With r2SCAN, we obtain for Dy4MgBi5 (R-3m) a cell volume per atom of 30.8 Å³/atom.
Calculations on Sm3CBi (Pm-3m) with r2SCAN yield a cell volume per atom of 25.5 Å³/atom.
Calculations on Zr4TcB2As (P4/mbm) with r2SCAN yield a cell volume per atom of 16.2 Å³/atom.
Calculations on VOsB8 (P21212) with PBE yield a cell volume per atom of 8.0 Å³/atom.
Calculations on YNb2V2Fe8 (P6/mmm) with r2SCAN yield a cell volume per atom of 14.2 Å³/atom.
Calculations on YNi4Si (P6/mmm) with r2SCAN yield a cell volume per atom of 13.5 Å³/atom.
Calculations on InVF6 (Imma) with r2SCAN+U yield a cell volume per atom of 19.4 Å³/atom.
Calculations on La5Sb3As (P63/mcm) with r2SCAN yield a cell volume per atom of 31.4 Å³/atom.
Calculations on Rb2KScF6 (R3) with r2SCAN yield a cell volume per atom of 19.0 Å³/atom. As measured, Rb2KScF6 (P21/c) has a volume of 18.16 Å³/atom (150 K, diffraction).
Calculations on GaGeI5 (P-1) with r2SCAN+D4 yield a cell volume per atom of 41.5 Å³/atom.
Calculations on RbLuHf2O6 (Ima2) with r2SCAN+rVV10 yield a cell volume per atom of 13.1 Å³/atom.
Calculations on Sr3Ru2Tc2O12 (P-4) with r2SCAN yield a cell volume per atom of 12.4 Å³/atom.
Calculations on K2Yb2Sb2F (I4/mmm) with r2SCAN yield a cell volume per atom of 30.8 Å³/atom.
Calculations on Ag2Zn(CO3)2 (R-3) with r2SCAN yield a cell volume per atom of 11.1 Å³/atom.
With HSE06, we obtain for LuCu5S4 (R3m) a cell volume per atom of 16.6 Å³/atom.
Calculations on HfTaFe4 (P63mc) with r2SCAN yield a cell volume per atom of 14.0 Å³/atom.
With HSEsol, we obtain for CsAlTe2 (C2/c) a cell volume per atom of 40.0 Å³/atom.
Calculations on Cs2Li3CrTe4 (P21/m) with r2SCAN yield a cell volume per atom of 33.0 Å³/atom.
With PBE, we obtain for LiCrVCl6 (Pnn2) a cell volume per atom of 21.2 Å³/atom.
Calculations on VWB4 (P63mc) with r2SCAN yield a cell volume per atom of 8.7 Å³/atom.
Calculations on BiAl2SbO6 (R3) with r2SCAN+rVV10 yield a cell volume per atom of 14.0 Å³/atom.
With r2SCAN, we obtain for LaIr3Si2 (Cccm) a cell volume per atom of 16.7 Å³/atom.
With r2SCAN, we obtain for Ba2LaMg3 (P63/mmc) a cell volume per atom of 37.8 Å³/atom.
Calculations on ordered Sn0.5Ge0.5Se (P21/m) with r2SCAN yield a cell volume per atom of 26.7 Å³/atom.